Simulation summary

Within EAM (force field), monoclinic Mo3Ag (P2/m, monoclinic) is found to have a lowest optical phonon at the zone centre (negative if imaginary) of 88.99 cm⁻¹.
Within DFT (LDA), monoclinic PdMoTe4 (P2/m, monoclinic) (keeping the PtMoTe4 lattice) is found to have a density of states within about 0.2 eV of the Fermi level of 0.723 states/eV per atom.
ZrW2HfSi4 (Pmm2) (at 4 GPa) was studied in PET-OMat-S (machine-learned potential), where its volume equals 16 Å³ per atom.
Within MACE-MPA-0 (machine-learned potential), hexagonal ZnSiN2 (P-6m2, hexagonal) is found to have an elastic constant C44 of 162.5 GPa.
Experimentally, ZnS (P63mc) has a volume of 19.76 Å³/atom (10-layer polytype, diffraction). Within PET-OMat-S (machine-learned potential), 10H-ZnS (P63mc, hexagonal) is found to have a volume of 20 Å³ per atom.
TiSi (Cmmm) (-1.6% uniaxial strain along [001]) was studied in DFT (LDA) (remark: without LO-TO splitting), where its highest zone-center phonon frequency equals 386 cm⁻¹.
Within DFT-PBE, CuPt-ordered Ga0.5Al0.5As (R3m, rhombohedral) (under uniaxial strain of -1.5% in the [1-100] direction) (remark: without LO-TO splitting) is found to have a highest zone-center phonon frequency of 352 cm⁻¹.
Within DFT-PBE, trigonal ordered Sn0.5Ge0.25Si0.25 (P3m1, trigonal) (3 GPa) is found to have a lattice constant a of 4.248 Å, a lattice constant c of 6.995 Å, a density of 5.136 g/cm³, a mean distance to the nearest neighbour of 2.600 Å, a shortest distance from Ge to its first shell of neighbours of 2.617 Å and a longest distance from Ge to its first shell of neighbours of 2.640 Å.